PET-OMat-S (machine-learned potential) predicts that SrNiO2 in P4/mmm has a shear modulus (Hill average) of 60.15 GPa, a Young's modulus (Hill average) of 149.2 GPa, an elastic constant C11 of 188.2 GPa, an elastic constant C12 of 94.32 GPa, an elastic constant C13 of 32.53 GPa and an elastic constant C33 of 176.2 GPa.
MACE-MPA-0 (machine-learned potential) gives Co₃Pt₂Rh in Pmm2 a shear modulus (Hill average) of 97.00 GPa, a Young's modulus (Hill average) of 255.7 GPa, a Poisson's ratio (Hill average) of 0.318, a longitudinal speed of sound in a polycrystal of 5.121 km/s, a transverse speed of sound in a polycrystal of 2.645 km/s and an elastic Debye temperature of 371.4 K.
PBEsol gives Fe₆InSi in R3̄m (spin-unpolarized) a lattice constant a of 3.936 Å, a lattice constant c of 20.52 Å, a density of 8.651 g/cm³ and a mean distance to the nearest neighbour of 2.325 Å.
PET-OMAD-S (machine-learned potential) gives Co₈P₈Se₃Te₅ in P1 (-3% (001) biaxial strain, out-of-plane dimension fixed) an energy relative to the unstrained cell of 33.95 meV/atom and a mean in-plane stress, positive in tension of -12.49 GPa.
MACE-MPA-0 (machine-learned potential) predicts that As₂MnPtSr in F222 has a volume of 21.0 Å³/atom.
PET-OMAD-S+D3(BJ) (machine-learned potential) predicts that Cd₃MgSe₆Zn₂ in P3m1 has a bulk modulus of 57 GPa.
PET-OMAD-S (machine-learned potential) gives Ag₇Zn₃ in C2/m a volume of 15.8 Å³/atom.
PBEsol predicts that Cs₃F₆Tb in Fm3̄m has a lattice constant a of 9.912 Å, a density of 4.581 g/cm³ and a mean distance to the nearest neighbour of 2.507 Å. In the lab, it shows a = 9.8 Å (diffraction).
SevenNet-0 (machine-learned potential) predicts that H₆IrKLi₂ in P3̄m1 has a formation energy of -0.48 eV/atom.
SOGGA11 gives keatite (SiO2) in P43212 (+1.2% shear strain between [001] and [110]) an electron effective mass of 0.57 m_e. In the lab, SiO2 (amorphous) shows an electron mass of 0.5 m_e (film, tunnelling effective mass, thermally grown thin oxide, Fowler-Nordheim tunnelling).
r²SCAN gives AuTe₂Y in R3̄m a density of 7.807 g/cm³, a mean distance to the nearest neighbour of 3.048 Å, a lattice constant a of 4.409 Å, a lattice constant c of 20.51 Å and a mean distance from the Y site to its 6 nearest neighbours of 3.104 Å.
PBEsol+D3(BJ) predicts that BrH₃Pb in Cmc2₁ has a lowest optical phonon at the zone centre (negative if imaginary) of 20.20 cm⁻¹.
HSE06 gives Bi₄Lu₂O₉ in C2 (lattice parameters set to La₂Bi₄O₉ values) a calculated smallest direct gap of 2.646 eV.
PET-OMat-S (machine-learned potential) predicts that YZn2O6 in P-31m (remark: doubtful: it relaxed to a cell whose proportions differ from the given one's by over 8%) has a lowest optical phonon at the zone centre (negative if imaginary) of 59.32 cm⁻¹.
PBEsol gives AlCu₂Fe₄Hf₄In₃Rh₂ in Fmm2 (remark: not the ground state) a calculated band gap of 0.00 eV.
SevenNet-0 (machine-learned potential) gives Br₃CsLi₂ in P4̄m2 a formation energy of -1.72 eV/atom.